First-principles data

rock-salt NbC(001) in Fm-3m, d_slab = 4.5 Å by LDA → computed band gap 0.00 eV; vs experiment: bulk NbC (NaCl type, Fm-3m): band gap 0 eV (a metal, no gap)
ilmenite NiTiO3 in R-3 by BLYP (remark: not the ground state) → computed band gap 1.01 eV
spinel Fe2MnO4 in Fd-3m by PBE (remark: not the ground state) → computed band gap 0.00 eV; vs experiment: Fe2MnO4 (Fd-3m): optical gap 1.5 eV (nanostructure, 6 nm, diffuse reflectance)
MgCdSeS in Cm by PBEsol → computed band gap 1.50 eV